At the r2SCAN meta-GGA level, TbYAl (Pnma, No. 62) (treated as non-magnetic) shows a formation energy of -0.34 eV/atom.
At the r2SCAN meta-GGA level, Cu<sub>2</sub>ZnCl<sub>4</sub> (I-42m, No. 121) shows a formation energy of -0.91 eV/atom.
At the r2SCAN meta-GGA level, Ho<sub>3</sub>Fe<sub>2</sub>Ge<sub>4</sub> (C2/m, No. 12) shows a formation energy of -0.66 eV/atom.
At the rev-vdW-DF2 level, B<sub>4</sub>COCl<sub>6</sub> (Pnma, No. 62) shows a formation energy of -0.76 eV/atom.
When YOs2 (P63/mmc) is measured, the formation enthalpy is -0.257 eV/atom (powder, direct synthesis calorimetry at 1473 K). According to r2SCAN meta-GGA, YOs<sub>2</sub> (Fd-3m, No. 227) has a formation energy of -0.29 eV/atom.
According to r2SCAN meta-GGA, CuNiSe<sub>2</sub> (P-1, No. 2) has a formation energy of -0.26 eV/atom.
At the r²SCAN+rVV10 level, bcc SeF<sub>6</sub> shows a formation energy of -1.78 eV/atom.
According to r2SCAN meta-GGA, Ti<sub>4</sub>C<sub>3</sub>N (R-3m, No. 166) has a formation energy of -1.25 eV/atom.
At the r2SCAN meta-GGA level, Ba4Cd (I4/mmm) shows a formation energy of -0.16 eV/atom.
At the r²SCAN+rVV10 level, quartz-type BPO4 (P3121) shows a formation energy of -2.50 eV/atom.
At the r2SCAN meta-GGA level, La<sub>2</sub>Ru<sub>5</sub>B<sub>4</sub> (Fmmm, No. 69) shows a formation energy of -0.49 eV/atom.
According to r2SCAN meta-GGA, cubic antiperovskite Na<sub>3</sub>OCl has a formation energy of -1.65 eV/atom.
In the lab, SnSe (Cmcm) shows a formation enthalpy of -94.5 kJ/mol (β, 298 K). According to r²SCAN+rVV10, β-SnSe has a formation energy of -0.46 eV/atom.
At the r2SCAN meta-GGA level, antiperovskite Fe<sub>3</sub>RhN (Pm-3m, No. 221) shows a formation energy of -0.14 eV/atom.
At the r²SCAN+U level, La<sub>2</sub>MgNiO<sub>6</sub> (R-3, No. 148) shows a formation energy of -2.83 eV/atom.
According to r²SCAN+rVV10, In<sub>2</sub>TeS<sub>2</sub> (Cc, No. 9) has a formation energy of -0.59 eV/atom.
According to r²SCAN+rVV10, Rb<sub>2</sub>In<sub>2</sub>As<sub>2</sub>O (P6<sub>3</sub>/mmc, No. 194) has a formation energy of -0.85 eV/atom.
At the r2SCAN meta-GGA level, HfTaC<sub>2</sub> (R-3m, No. 166) shows a formation energy of -0.93 eV/atom.
According to HSE06 hybrid DFT, Sc<sub>2</sub>VO<sub>5</sub> (P1, No. 1) has a formation energy of -3.31 eV/atom.
According to r²SCAN+rVV10, AgBiSCl<sub>2</sub> (Cmcm, No. 63) has a formation energy of -0.80 eV/atom.
According to r2SCAN meta-GGA, CsGd<sub>2</sub>CuTe<sub>4</sub> (C2/m, No. 12) has a formation energy of -1.37 eV/atom.
According to r2SCAN meta-GGA, ZrFeCo (Imma, No. 74) has a formation energy of -0.21 eV/atom.
According to revTPSS, C14 TiZn2 (P63/mmc) has a formation energy of -0.24 eV/atom.
According to r²SCAN+U, Sc<sub>7</sub>V<sub>9</sub>O<sub>24</sub> (P1, No. 1) has a formation energy of -3.13 eV/atom.